Simulation summary

| Compound | Symmetry | Theory | Remark | Result | lab value |
|---|---|---|---|---|---|
| Cu2Cr5Se8 | R-3m | r²SCAN+rVV10 | - | density 5.85 g/cm^3; cohesion energy 3.93 eV/atom; N(EF) 0.192 per eV per atom | - |
| Cs2Zn3TeS3 | Pna21 | HSEsol | - | E_f -1.03 eV/atom | - |
| Co3TiSe4 | P-4 | r2SCAN | - | E_f -0.57 eV/atom | - |
| thallium bismuth telluride | P63/mmc | r²SCAN+rVV10 | - | E_f -0.34 eV/atom | - |
| Mn2FePd6Zn | I-4m2 | r2SCAN | - | decomposition energy ΔEd (compound minus competing phases) 68 meV atom⁻¹; N(EF) 0.41 per eV per atom | - |
| ErScCuZn | P4/nmm | PBEsol | 4f moments left out | net spin moment 0.00 μB per atom | - |
| Sm2Rh2In | P4/mbm | r2SCAN | 4f moments left out | net spin moment 0.00 μB per atom | - |
| Ta2Nb3As2P3 | P63/mmc | r2SCAN | - | modulus of rigidity (G) 115 GPa; Young's modulus of elasticity 288 GPa | - |
| Te2O2F4 | P21/c | r²SCAN+rVV10 | - | V/N 14.7 Å3/atom | Te2O2F4 (P21): volume 15.07 Å³/atom (diffraction) |
| CaNi2Si2 | I4/mmm | r²SCAN+rVV10 | - | net spin moment 0.00 μB per atom | - |
| Cs2Ag2SnTe4 | Ibam | HSE06 | - | calculated electronic band gap 1.56 eV | - |
| NaCd3 | Fm-3m | r2SCAN | - | V/N 22.1 Å3/atom | - |
| CsCo2O(BO3) | P-62c | r2SCAN | - | maximum on-site magnetic moment 2.31 μB; magnetization 0.00 T; min(E_non-FM) − EFM -57 meV per magnetic atom | - |
| Sr2IrTaO6 | I4/m | r2SCAN | - | E_f -2.68 eV/atom | - |
| PbPdF4 | I4/mcm | r²SCAN+rVV10 | - | V/N 15.4 Å3/atom | - |
| TlRhSnBr6 | P3 | HSE06 | - | calculated electronic band gap 2.25 eV | - |
| lithium hexafluorobismuthate | R-3 | PBE | - | E_f -2.17 eV/atom | - |
| gamma-nickel orthosilicate | - | r2SCAN | - | density 5.35 g/cm^3; decomposition energy ΔEd (compound minus competing phases) 4 meV atom⁻¹; cohesion energy 5.58 eV/atom | density 5.348 g/cm³ (γ (spinel), 296 K, X-ray diffraction) |
| MnIr(CN)3 | Cmcm | r2SCAN | - | E_f 0.05 eV/atom | - |
| Zn2AlSbTe2 | Imm2 | r²SCAN+rVV10 | - | net spin moment 0.00 μB per atom | - |
| CsAu3Se2 | P-3m1 | HSE06 | - | calculated electronic band gap 2.45 eV | - |
| YPdZnSi2 | I-4m2 | r2SCAN | - | net spin moment 0.00 μB per atom | - |
| CaN | C2/m | HSE06 | - | net spin moment 0.00 μB per atom | - |
| K2AgPtCl6 | P21/c | HSEsol | - | maximum on-site magnetic moment 0.49 μB; magnetization 0.00 T | - |